Formula  Space group  Case  Functional  Remark  Result  measured
As2V3  P4/m, #83  -  DFT (r2SCAN)  doubtful  net magnetic moment μ 0.54 μB per atom  -
FrRb2Te4V  I-42m, #121  in the unit cell of FrRb2TaTe4  DSH  -  calculated smallest direct gap 2.581 eV  -
half-Heusler NiSbY  -  (001)-plane biaxial strain: -1.6%  PET-MAD-S 1.6 (machine-learned potential)  -  energy difference ΔE with respect to the unstrained lattice 7.392 meV per atom; mean in-plane normal stress in the tension-positive convention -3.659 GPa  -
As7B3Ga4  R3m, #160  (0001)-plane biaxial strain: +1%  DFT (LDA)  -  calculated E_gap 0.24 eV  -
Fe10LuP2  P4/nmm, #129  -  DFT-PBE  -  max. atomic spin moment ms 2.330 μB  -
orthorhombic barium metasilicate  -  -  DFT (r2SCAN)  -  longest center-to-vertex distance in the Ba coordination polyhedron 3.039 Å  -
calcium disilicide  P42/mnm, #136  -  PET-OMat-S (machine-learned potential)  -  volume 31.6 A^3/atom  CaSi2 (P-3m1): volume = 22.25 Å³/atom (diffraction)
Ag2Se3  R-3m  -  LDA+SOC  -  mean density of states in a window of roughly ±0.2 eV centred on EF 0.495 states/eV per atom  -
BaSr3SeTe3  Amm2  -  DFT (LDA)  -  calculated E_gap 1.60 eV  -
CuAu-ordered CuInS2  P-4m2  -1% uniaxial strain along [110]  rMS-RPBEl  -  volume 21.7 A^3/atom  unstrained CuInS2 (I-42d): volume = 21.20 Å³/atom (diffraction)
Cu2Cr3TaS8  R-3m  spins up-up-down  HISS  doubtful  calculated E_gap 0.39 eV  -
Cd6Se5Te  P-3m1, #164  -  vdW-DF-cx  -  mean density of states in a window of roughly ±0.4 eV centred on EF 0.232 states/eV per atom  -